According to HSE06@PBE, GeSi7C8 (space group #156) (-2.25% strain applied along the [0001] axis) has a calculated band gap of 2.89 eV.
According to PBE+D3(BJ), GeSiC2 (space group R3m) (at 4 GPa) has an a of 3.128 Å, a lattice constant c of 16.29 Å, a ρ of 4.503 g cm⁻³, an average nearest-neighbor distance of 1.889 Å, a shortest center-to-vertex distance in the Si coordination polyhedron of 1.855 Å and a longest Si–neighbour distance in the first coordination sphere of 1.855 Å.
According to LDA, InAlPSb (space group #160) ((0001) biaxial strain, ε = -2%) has a volume of 25.7 Å³/atom.
According to Stillinger-Weber (force field), Hg6S5Se (space group P-4m2) has a modulus of rigidity (Hill average) of 23.14 GPa, a polycrystalline Young's modulus (Hill) of 62.08 GPa, a single-crystal elastic constant C11 of 99.19 GPa, a single-crystal elastic constant C12 of 43.04 GPa, a single-crystal elastic constant C13 of 53.68 GPa and a single-crystal elastic constant C33 of 88.23 GPa.
At the r2SCAN level, AgCrS2 (space group P-3m1) shows a total magnetic moment per atom of 0.75 μB per atom.
According to r2SCAN, TaNb3C4 (space group #47) (+1.5% strain applied along the [001] axis) has a volume of 11.3 Å³/atom.
At the PBE+U level, Eu7Tl3C2 (space group #65) shows an a of 5.354 Å, a length of lattice vector b of 26.54 Å and a lattice constant c of 5.114 Å.
According to PBEsol, Li3SbAs2Cl2 (space group #42) (external pressure of 3 GPa) has an a of 7.929 Å, a length of lattice vector b of 10.83 Å, a lattice constant c of 6.852 Å, a ρ of 4.100 g cm⁻³ and an average nearest-neighbor distance of 2.591 Å.
At the WC level, MgCd3Se4 (space group Amm2) (on the lattice of MgCd3S4) shows a calculated direct gap Eg,dir of 1.383 eV.
According to PET-MAD-S 1.6 (machine-learned potential), Hf2Zr3TiN6 (space group Cm) has a lowest zone-center optical phonon frequency (negative if imaginary) of 101.6 cm^-1.
At the PBEsol level, Ni6GeSi (space group P4/mmm) (+2% biaxial strain in the (001) plane) (remark: doubtful: the average over energy may be far from the value at the Fermi level itself, and can even change the other way) shows an electronic DOS in a window of about ±0.2 eV centered on the Fermi energy of 0.462 states/eV per atom.
According to PBE, kappa-phase Hf9W4Ni has a total magnetic moment per atom of 0.00 μB per atom.
At the SevenNet-l3i5 (machine-learned potential) level, AgZnAs (space group F-43m) shows an enthalpy of formation of 0.02 eV per atom.
According to GFN1-xTB (tight binding), spinel MgGa2O4 ((001) biaxial strain, ε = -2%) has a strain energy of 2.669 meV per atom and an average in-plane stress (σxx + σyy)/2 (tensile > 0) of -2.003 GPa.
According to PBE, an ultrathin sheet of HfZrS4 (both in-plane lattice constants changed by -1.5%) has an ionisation energy of 6.33 eV.
According to PBE+D3(BJ), BiSb3Se2Te4 (space group #8) (+2.25% strain applied along the [010] axis) has a volume of 30.4 Å³/atom.
At the PBEsol level, rhombohedral BiFeO3 (space group #161) (remark: not the ground state; doubtful) shows an enthalpy of formation of -1.26 eV per atom.
According to r2SCAN, Pt4SiGe3 (space group #6) has an electronic DOS in a window of about ±0.2 eV centered on the Fermi energy of 0.233 states/eV per atom.
According to GFN1-xTB (tight binding), InGa3N4 (space group #156) (remark: without LO-TO splitting) has an ω_max(Γ) of 510 cm^-1.
According to PBE, wurtzite GaAs (space group #186) (external pressure of 0.5 GPa) has a volume of 23.8 Å³/atom. When GaAs (F-43m) at ambient pressure is measured, the volume is 22.59 Å³/atom (diffraction).
According to PBE, InGaAl2O6 (space group #8) (-1% strain applied along the [100] axis) has a strain energy of 0.333 meV per atom and a uniaxial stress (tension positive) of -0.711 GPa.
According to PET-OMAD-S (machine-learned potential), an ultrathin sheet of LiAlI4 has a mean 2D Young's modulus of 22.16 N/m.
According to PBEsol, LaSc2S4Cl (space group P4/mmm) has a single-crystal elastic constant C13 of 38.26 GPa, a single-crystal elastic constant C33 of 77.18 GPa, a single-crystal elastic constant C44 of 7.30 GPa, a νH of 0.376, an aggregate compressional wave velocity VP of 5.251 km s⁻¹ and a transverse acoustic velocity vT in polycrystalline form of 2.340 km s⁻¹.
At the PBE+D3(BJ) level, PtSSe (space group #156) shows an enthalpy of formation of -0.41 eV per atom.